[r²SCAN] HfZr2O6 (I4/mmm): E_f = -3.78 eV per atom
[rVV10] TiMo3S5Se3 (P3m1): E_f = -0.75 eV per atom
[PET-OMAD-S (machine-learned potential)] GaBP2 (P3m1): E_f = -0.17 eV per atom
[WC] magnesium antimonide (P-3m1): E_f = -0.40 eV per atom; vs observed: formation enthalpy = -300.1 kJ/mol, or -0.6221 eV/atom
[r²SCAN+rVV10] AuAsP2S7 (C2) (remark: doubtful: it includes the strain energy of another functional's geometry): E_f = -0.15 eV per atom
[GGA-PBE] wurtzite ZnS (P63mc): E_f = -0.80 eV per atom; vs observed: ZnS (phase not stated): formation enthalpy = -202.9 kJ/mol (298 K)
[GGA-PBE] Ga6WTi (C2/m): E_f = -0.14 eV per atom
[MACE-MPA-0 (machine-learned potential)] FePtNiGa (F-43m): E_f = -0.28 eV per atom
[GGA-PBE] Pd2VTe4Se2 (P3m1) (remark: doubtful: it includes the strain energy of another functional's geometry): E_f = -0.21 eV per atom
[GGA-PBE] K6O2BrI (P4/mmm): E_f = -1.33 eV per atom
[GGA-PBEsol] ZrSSe (Imma) (remark: doubtful: it includes the strain energy of another functional's geometry): E_f = -1.54 eV per atom
[MACE-MPA-0 (machine-learned potential)] Pb2NaRbCl6 (P4/mmm): E_f = -1.46 eV per atom
[rev-vdW-DF2] MoPtS4 (P-3m1): E_f = -0.56 eV per atom
[DFT-LDA] In2TeS (Ima2): E_f = -0.38 eV per atom
[GGA-PBEsol] TaV2WO8 (Cmm2) (remark: not the ground state): E_f = -2.45 eV per atom
[GGA-PBEsol] Al2PSb (R3m): E_f = -0.26 eV per atom
[GGA-PBEsol] C14 Mn2Ta: E_f = -0.27 eV per atom; vs observed: formation enthalpy = -43.51 kJ/mol (C14 Laves, MgZn2-type, high-temperature direct synthesis calorimetry)
[GGA-PBE] Ni4SiGe3 (R3): E_f = -0.21 eV per atom
[LAK] Ge2SbBiO5 (P3m1) (remark: doubtful: it includes the strain energy of another functional's geometry): E_f = -0.83 eV per atom
[PW91] PbSiCSn (P3m1): E_f = 0.62 eV per atom
[PBE+D3(BJ)] TiHf3S3Se5 (P3m1): E_f = -1.41 eV per atom
[PBE+U] Ni3FeSr6O12 (R32): E_f = -2.27 eV per atom
[GGA-PBE] YGe2NbO8 (I-4): E_f = -2.26 eV per atom
[GGA-PBE] hP12-WB2 (P63/mmc): E_f = -0.34 eV per atom
[DFT-LDA] Pb2Si2Se3Te3 (Cm): E_f = -0.15 eV per atom
[PET-OMAD-S (machine-learned potential)] AlIn7N8 (Pm): E_f = -0.17 eV per atom
[GGA-PBE] PtNiGeSi (Pm): E_f = -0.46 eV per atom
[GGA-PBEsol] SnTi2PbO6 (P4/mmm): E_f = -2.34 eV per atom
[SevenNet-0 (machine-learned potential)] HgCdSSe (Pmm2): E_f = -0.39 eV per atom
[GGA-PBE] MoWB2 (I-4m2) (remark: doubtful: it includes the strain energy of another functional's geometry): E_f = -0.45 eV per atom
[MACE-MPA-0 (machine-learned potential)] Zr2GeSiO8 (I-4m2): E_f = -2.97 eV per atom
[r²SCAN] Ti2Hf3N5 (R-3m) (remark: doubtful: it includes the strain energy of another functional's geometry): E_f = -1.96 eV per atom